Computed values

MACE-MPA-0 (machine-learned potential) gives rhombohedral BiAlO₃ in No. 161 (starting from the R3c structure) an E_form of -2.2 eV atom⁻¹.
GGA-PBE predicts that InGa2PSb2 in I-4m2 has a cell volume per atom of 29 Å³/atom.
GGA-PBE gives a sheet of InSbSTe2 (remark: doubtful) an ionisation energy of 5.8 eV.
GGA-PBEsol gives rutile MgF2 in P42/mnm (remark: without LO-TO splitting) a maximum zone-center phonon frequency (no LO-TO splitting) of 507 1/cm. Measurements on it find a highest zone-centre phonon of 515 cm⁻¹ (polarized Raman scattering at room temperature).
GGA-PBEsol gives monoclinic zirconium oxide (under biaxial strain of +1.6% in the (010) plane, other dimensions fixed) (remark: doubtful) a harmonic mean of the directional hole effective masses of 2.539 m_e.
GW (G₀W₀@PBE) gives SrAl₂ZrO₆ in No. 121 a calculated Eg (direct) of 4.477 eV.
r²SCAN predicts that SiC (carborundum) in No. 8 has an average C-site bond length (4 nearest neighbors) of 1.771 angstrom.
DFT-LDA gives AlBN₂ in No. 156 a cell volume per atom of 8 Å³/atom.
GFN1-xTB (tight binding) predicts that Ag (elemental silver) in No. 225 has a G_Hill of 21.97 GPa, a VRH-averaged elastic modulus E of 61.87 GPa, an elastic constant C11 of 130.5 GPa, an elastic constant C12 of 103.2 GPa, an elastic constant C44 of 30.20 GPa and a polycrystalline Poisson's ratio ν (Hill average) of 0.408. In the lab, Ag (Fm-3m) shows a shear modulus of 28 GPa (single crystal), a Young's modulus of 80 GPa (bulk), a C11 of 120 GPa (fcc, single crystal, 298 K), a C12 of 93.4 GPa (single crystal, 293 K), a C44 of 44.3 GPa (single crystal, 293 K, ultrasonic) and a Poisson's ratio of 0.367 (isotropic).
GGA-PBEsol predicts that MnFe₂O₄ (Mn ferrite) in No. 216 has a cell volume per atom of 10 Å³/atom. Experimentally, MnFe2O4 (Fd-3m) has a volume of 10.96 Å³/atom (diffraction).
PBE+D3 gives HgZnSe2 in P3m1 a lowest ω_opt(Γ) (< 0 if imaginary) of 20.78 1/cm.
PET-MAD-S 1.6+D3(BJ) (machine-learned potential) predicts that InGa3S4 in P3m1 has a lowest ω_opt(Γ) (< 0 if imaginary) of 15.85 1/cm.